Calculated properties

crystal & symmetry & system & theory & remark & result & experiment \\
\hline
BaAgAl$_{2}$Si & Imm2, orthorhombic & - & r²SCAN & - & volume 22 A^3/atom & - \\
ScNbRh$_{4}$ & F-43m, cubic & - & PET-OMat-S (machine-learned potential) & without LO-TO splitting & highest phonon wavenumber at q = 0 (without LO–TO splitting) 323 cm⁻¹ & - \\
SrIn$_{4}$AgPd$_{2}$ & Immm, orthorhombic & - & HSE06 & - & theoretical energy gap 0.0 eV & - \\
Li$_{2}$AgAl & F-43m, cubic & - & PBEsol & - & theoretical energy gap 0.0 eV & - \\
Al$_{3}$NAs$_{2}$ & I-4m2, tetragonal & +3% (001) biaxial strain & GW (G0W0@r2SCAN) & - & theoretical smallest valence-to-conduction band gap at the same k-point 1.620 eV & - \\
MoPt$_{4}$ & I4/m, tetragonal & - & OFR2 & - & volume 15 A^3/atom & - \\
ZrZn$_{2}$Sb & I-4m2, tetragonal & - & LDA & - & electronic density of states near the Fermi level (within about 0.2 eV) 0.390 states/eV per atom; Fermi velocity averaged over the Fermi surface 4.994 10⁵ m/s & - \\
KGeO$_{6}$I & P312, trigonal & uniaxial [1-100] strain of +2.4%, laterally clamped & r²SCAN & - & static dielectric constant κ 7 & - \\
Mg3HgZn2S2Se4 & P1 & - & LDA & doubtful & direction-averaged hole mass m$_{h}$ (harmonic mean) 0.357 m_e & - \\
Ca$_{4}$Ag$_{3}$AuP$_{4}$ & Imm2, orthorhombic & - & PBEsol & without LO-TO splitting & highest phonon wavenumber at q = 0 (without LO–TO splitting) 320 cm⁻¹ & - \\
Nb$_{2}$MoSi$_{6}$ & C222, orthorhombic & - & PET-OMAD-S (machine-learned potential) & - & bulk modulus 173 GPa & - \\
hexagonal dicobalt germanide & - & - & r2SCAN+rVV10 & doubtful: a missing or small moment may come from starting with too little spin, or none & ΔE$_{f}$ 0.1 eV/atom & - \\
Ti$_{2}$MoCu & Fm-3m, cubic & - & r²SCAN & - & bulk modulus 165 GPa & - \\
Heusler TiCo$_{2}$Al & Fm-3m, cubic & -1% [110] uniaxial strain & LDA & - & electronic density of states near the Fermi level (within about 0.2 eV) 0.764 states/eV per atom; Fermi velocity averaged over the Fermi surface 2.491 10⁵ m/s; spin polarisation of the electronic states near the Fermi level 22.14 %; largest single-site spin moment (m$_{max}$) 0.377 μ_B & unstrained TiCo2Al (Fm-3m): ordered moment 0.35 μB (for Co) \\
Ga4BP5 & R3m & - & PBEsol & - & m$_{e}$* 0.24 m_e & - \\
Zn$_{3}$S$_{2}$Te & I-4m2, tetragonal & - & rMGGAC & doubtful & direction-averaged hole mass m$_{h}$ (harmonic mean) 0.395 m_e & - \\